| formula | symmetry | method | result | expt. |
|---|---|---|---|---|
| Ge2MoN4 | P63 | r2SCAN | crystallographic density D_x 4.26 g/cm^3; formation energy with respect to competing phases 321 meV atom⁻¹; cohesive energy per atom 4.62 eV/atom | - |
| YScZrO5 | #2 | r2SCAN | volume per atom 12.6 Å3/atom | - |
| terbium orthoferrite (TbFeO3) | #62 | r2SCAN | formation energy -2.84 eV/atom | formation enthalpy = -2.845 eV/atom (298.15 K, solid-state electrochemical cells and DSC) |
| CaCSbF | #14 | r2SCAN | formation energy -1.80 eV/atom | - |
| BiPO4 | Cmcm | r2SCAN | net spin moment 0.00 μ_B/atom | - |
| rubidium lead trichloride (RbPbCl3) | #63 | an optimally tuned hybrid (PBE-based, with a spin-orbit correction) | min. direct gap minus E_g (optimally tuned hybrid DFT) 0.13 eV | - |
| Mg2Cd3S5 | #5 | r2SCAN+rVV10 | crystallographic density D_x 3.79 g/cm^3; formation energy with respect to competing phases 24 meV atom⁻¹; cohesive energy per atom 3.43 eV/atom | - |
| Nd2Fe3CoSi4 | #21 | r2SCAN | modulus of rigidity 71 GPa; Young's modulus 174 GPa | - |
| ThCu5Sb3 | #11 | r2SCAN+rVV10 | formation energy -0.29 eV/atom | - |
| NaSrSb | #62 | r2SCAN+rVV10 | modulus of rigidity 22 GPa; Young's modulus 54 GPa | - |
| RuNb2O6 | P321 | r2SCAN | crystallographic density D_x 6.38 g/cm^3; formation energy with respect to competing phases 22 meV atom⁻¹; cohesive energy per atom 6.45 eV/atom | - |
| MoSi3 | #70 | r2SCAN | theoretical smallest direct gap 0.23 eV | - |